Computed values

Within PET-OMat-S (machine-learned potential), orthorhombic Zr2SiGe in Pmmm (remark: without LO-TO splitting) is found to have a highest Γ-point phonon frequency of 321 cm-1.

orthorhombic TiGeO4 in Pmn2_1 was studied in MACE-MPA-0+D3(BJ) (machine-learned potential), where its E_form equals -2.5 eV atom⁻¹.

tetragonal ZrMoC2 in P4/mmm was studied in GGA-PBEsol, where its C13 equals 113.9 GPa, its C33 equals 660.5 GPa, its C44 equals 166.5 GPa, its Voigt-Reuss-Hill Poisson ratio ν_VRH equals 0.232, its longitudinal sound velocity vl (polycrystalline) equals 8.350 km/s and its transverse wave speed cT in a polycrystalline solid equals 4.935 km/s.

hexagonal RhCo in P-6m2 was studied in DFT-LDA, where its magnetic moment per atom equals 0.9 μ_B/atom.

Experiment gives unstrained BaAg2S2 (P-3m1) a volume of 23.97 Å³/atom (diffraction). Within MACE-MPA-0 (machine-learned potential), trigonal BaAg2S2 in P-3m1 ((10-10)-plane biaxial strain: +1.5%) is found to have an atomic volume of 25 A^3/atom.

Within r2SCAN+D3(BJ), rhombohedral PbCd2I6 in R3m is found to have a CBM effective mass of 0.45 mₑ.

Within GGA-PBE, TaNbAsP in Imm2 is found to have an atomic volume of 17 A^3/atom.

Within DFT-LDA, trigonal CoNiIn in P3m1 is found to have a mean density of states in a window of roughly ±0.2 eV centred on EF of 1.155 states/eV per atom, a DOS spin polarization near EF of -43.70 % and a maximum local spin moment of 0.855 μ_B.

Within GGA-PBEsol, tetragonal TiSi5N8 in I-4 (remark: doubtful: it includes the strain energy of another functional's geometry) is found to have an E_form of -1.3 eV atom⁻¹.

Within MACE-MPA-0 (machine-learned potential), WO3 in Cmcm (+4.5% shear strain between [001] and [100]) is found to have a strain energy Es of 5.694 meV atom⁻¹ and a shear component of the stress tensor of 2.778 GPa.

orthorhombic InGaAl2P3As in Amm2 (Amm2 site ordering, fraction of unlike pairs = 50%) was studied in HSE06@PBE, where its theoretical band gap Eg equals 1.8 eV.

ZrTiCo2Bi2 in P-4m2 was studied in r2SCAN meta-GGA, where its atomic volume equals 19 A^3/atom.

MgMnS2 in C2/m (+0.75% shear strain between [001] and [010]) was studied in GGA-PBE, where its CBM effective mass equals 1.17 mₑ.

Experimentally, TiRh (P4/mmm) has a volume of 14.95 Å³/atom (diffraction). Within PET-OMat-S (machine-learned potential), B2 TiRh in Pm-3m is found to have an atomic volume of 15 A^3/atom.

orthorhombic HfTiFe2H2 in Amm2 ((001)-plane biaxial strain: -0.8%) was studied in PET-OMat-S (machine-learned potential), where its atomic volume equals 10 A^3/atom.

rhombohedral CdZnSe2 in R3m was studied in GGA-PBE, where its lowest optical-branch frequency at the BZ center (negative for an imaginary mode) equals 42.89 cm-1.

hexagonal In2GaAlO6 in P-6m2 was studied in GGA-PBE (remark: doubtful), where its hole effective mass mh* harmonically averaged over directions equals 1.950 mₑ.

Within GGA-PBE, ScIn2GaN4 in P3m1 (at 5 GPa) is found to have an a-axis lattice constant of 3.436 angstrom, a unit-cell edge length c of 11.07 angstrom, a mass per unit volume of 5.871 g/cc, a mean NN distance of 2.053 angstrom, a shortest center-to-vertex distance in the Ga coordination polyhedron of 1.935 angstrom and a first-shell Ga bond distance (max.) of 2.058 angstrom.

Within r2SCAN meta-GGA, cubic AgSb3 in Pm-3m (with the lattice vectors of AgBi3) (remark: doubtful) is found to have a Fermi velocity averaged over the Fermi surface of 5.989 10⁵ m/s.

tetragonal Ba2MnCdO4 in P4/mmm ((001)-plane biaxial strain: +2.4%, cell clamped out of plane) was studied in GGA-PBEsol, where its mean density of states in a window of roughly ±0.4 eV centred on EF equals 0.157 states/eV per atom, its maximum local spin moment equals 2.363 μ_B and its half-trace of the in-plane stress tensor (compression negative) equals 4.489 GPa.

Within GGA-PBE, GeSi2N4 in Pm (-0.75% biaxial strain in the (100) plane) is found to have a strain energy Es of 1.625 meV atom⁻¹ and a half-trace of the in-plane stress tensor (compression negative) of -3.062 GPa.

layered LiCoO2 in R-3m ((11-20)-plane biaxial strain: -1.5%, cell clamped out of plane) was studied in GGA-PBEsol, where its mean NN distance equals 1.928 angstrom, its shortest center-to-vertex distance in the Co coordination polyhedron equals 1.892 angstrom and its first-shell Co bond distance (max.) equals 1.901 angstrom.

In the lab, NbN (P63/mmc) shows a = 2.952, c = 11.25 Å (ε (NbN I), hexagonal, X-ray powder diffraction). In the lab, NbN (hexagonal) shows a density of 8.4 g/cm³. Within GGA-PBE, ε-NbN (starting from P63/mmc structure 1) is found to have an a-axis lattice constant of 3.008 angstrom, a unit-cell edge length c of 11.06 angstrom, a mass per unit volume of 8.191 g/cc, a mean NN distance of 2.207 angstrom and a smallest separation between any niobium atom and another atom of 2.193 angstrom.

Experimentally, ZrO2 (baddeleyite, P21/c) at ambient pressure has a size of the birefringence of 0.07 (single crystal, at 589 nm). Experimentally, ZrO2 (cubic, Fm-3m) at ambient pressure has an electronic permittivity of 4.8 and a refractive index of 2.15 (gemstone cubic zirconia). Within GGA-PBE, cubic ZrO2 in Fm-3m (at 10 GPa) is found to have a lowest optical-branch frequency at the BZ center (negative for an imaginary mode) of 263.9 cm-1, an average ε∞ of 5.766, a n_avg (long-wavelength limit, mean over directions) of 2.401 and a signed birefringence (nε − nω) of 0.000.